DFT results

Task: estimate the TM result for ordered Mg0.75Cd0.25Te [Pm-3m].
Answer: calculated E_g 0.0 eV
When Mg0.75Cd0.25Te (alloy, F-43m) is measured, the band gap is 2.8 eV (film).

Task: estimate the rev-vdW-DF2 result for a sheet of tritin tetroxide (Sn3O4) [P2_1/c] (2L).
Answer: ionization potential (IP) 5.3 eV

Task: estimate the AM05 result for a neutral S vacancy (V_S) in ordered ZnS0.25Te0.75 [Amm2] (32-atom cell, chemical potentials of the pure elements) (remark: doubtful: it includes the strain energy of another functional's geometry).
Answer: formation energy E_f 3.4 eV

Task: estimate the PBEsol result for a CaSc4Ni5(110) slab [P4/mmm] (film 4.5 angstroms in thickness).
Answer: calculated E_g 0.0 eV

Task: estimate the mBEEF result for La on the Ca site (La_Ca) in CaIn2Bi2 [P6_3/mmc] (substitution level 1/6) (remark: doubtful: it includes the strain energy of another functional's geometry).
Answer: substitutional energy -0.1 eV

Q: What does PBEsol give for Nb substituting for Zr (14-fold site) in Zr3MoRh2 [P4/mmm] (1 in 12)?
A: The DOS near E_F (about ±0.4 eV) is 0.685 states/eV per atom.

Task: estimate the vdW-DF3-opt2 result for Ag on the Au site (Ag_Au) (next to 6 Al and 3 Sc) in ScAuAl [P-62c] (substitution level 1/12) (remark: doubtful: the cells may differ in a second way, such as a distortion that only some of them made, so their differences needn't come from the stated change).
Answer: DOS near E_F (about ±0.4 eV) 0.375 states/eV per atom

Q: What does r²SCAN+SOC give for Ta on the Zr site (Ta_Zr) in Zr2WGe2 [P4/mbm] (substitution level 1/12)?
A: The DOS near E_F (about ±0.4 eV) is 0.330 states/eV per atom.

Task: estimate the PBEsol result for TiRh4In2Ga [P4/mmm].
Answer: calculated E_g 0.0 eV

Q: What does PBEsol give for a neutral As antisite on the Sb site (As_Sb) (next to 3 Al and 1 In) in In2Al2AsSb3 [P1] (32-atom cell, chemical potentials of the pure elements)?
A: The formation energy E_f is -0.4 eV.

Q: What does r²SCAN+rVV10 give for Co2NiPtCu6 [Pm]?
A: The magnetic moment per atom is 0.4 Bohr magnetons per atom.

Q: What does PBEsol give for Mn2Fe10CoNi [Amm2] (remark: doubtful)?
A: The atomic volume is 11 Å3/atom.

Q: What does PET-MAD-S 1.6 (machine-learned potential) give for In on the Ga site (In_Ga) (5-fold site) in Fr2Ga3 [Fmmm] (substitution level 1/18)?
A: The substitutional energy is 0.0 eV.

Q: What does HISS give for a neutral Al antisite on the Pt site (Al_Pt) in V6PtAl [Pm-3] (32-atom supercell)?
A: The DOS near E_F (about ±0.4 eV) is 0.755 states/eV per atom.

Task: estimate the PET-OMat-S (machine-learned potential) result for a Ga2V2O7(010) slab [C2/m] (film 4.3 angstroms in thickness).
Answer: surface energy 0.9 J/m2

Task: estimate the r²SCAN+rVV10 result for Y3VPd12 [P4/mmm].
Answer: DOS near E_F (about ±0.4 eV) 0.474 states/eV per atom

Q: What does r2SCAN give for a (001) film of CaMgS2 (about 8 Å thick, orientation given in the ordered crystal's axes, with cadmium in place of the outermost magnesium)?
A: The ionization potential (IP) is 5.3 eV.

Q: What does r²SCAN+D3(BJ)-ATM give for Cu3AlS4 [I-42m]?
A: The DOS near E_F (about ±0.4 eV) is 0.597 states/eV per atom.

Task: estimate the MS1 result for a neutral O vacancy (Vac_O) (next to 1 Ni and 2 Te) in NiTe2V2O10 [P-1] (30-atom cell, chemical potentials of the pure elements) (remark: doubtful: it includes the strain energy of another functional's geometry).
Answer: formation energy E_f 2.8 eV

Q: What does r²SCAN+SOC give for a Ta3WMo(110) slab [C2/m] (film 8.6 angstroms in thickness)?
A: The DOS near E_F (about ±0.2 eV) is 0.826 states/eV per atom.

Task: estimate the LDA result for a neutral Al vacancy (4-fold site) in Al2NP [R3m] (52-atom cell, from the pure elements) (remark: doubtful: it includes the strain energy of another functional's geometry).
Answer: formation energy E_f 1.9 eV

Q: What does r²SCAN-L give for an YbNi4P2(001) slab [P4_2/mnm] (film 8.8 angstroms in thickness) (remark: doubtful: it includes the strain energy of another functional's geometry)?
A: The surface energy is 1.7 J/m2.

Task: estimate the r²SCAN+SOC result for a BaSr2Pd(001) slab [Cmcm] (film 20.7 angstroms in thickness).
Answer: surface energy 0.4 J/m2

Task: estimate the PBEsol result for the (100) surface of ScRuPtSn [I-4m2] (4.3 Å film).
Answer: DOS near E_F (about ±0.2 eV) 0.357 states/eV per atom

Task: estimate the r2SCAN result for ZrRhZnIn [F-43m].
Answer: DOS near E_F (about ±0.4 eV) 0.399 states/eV per atom

Task: estimate the optB88-vdW result for a Hf2PdGe2(100) slab [P4/mbm] (film 6.5 angstroms in thickness).
Answer: electron work function 3.9 eV

Task: estimate the PBEsol result for a Ba2N2At(010) slab [C2/c] (film 8.8 angstroms in thickness).
Answer: ionization potential (IP) 2.3 eV

Task: estimate the LDA result for a Ti2Co2Al(100) slab [P4/mbm] (film 10.1 angstroms in thickness).
Answer: DOS near E_F (about ±0.2 eV) 0.747 states/eV per atom

Q: What does PBEsol give for a ScCuSnS3(110) slab [Cmc2_1] (film 7.2 angstroms in thickness)?
A: The calculated direct gap E_g,dir is 1.402 eV.

Task: estimate the r2SCAN result for a neutral Br interstitial in YTlGeBr6 [P312] (27-atom cell).
Answer: total magnetization of the cell 1 Bohr magnetons and largest local spin magnetic moment μ_spin 0.231 Bohr magnetons

Task: estimate the LDA result for RuPdSi4 [R-3m] (remark: doubtful: it includes the strain energy of another functional's geometry).
Answer: heat of formation -0.3 eV/atom

Task: estimate the HSE06 result for Hf2TaIr [P4/mmm].
Answer: DOS near E_F (about ±0.4 eV) 0.629 states/eV per atom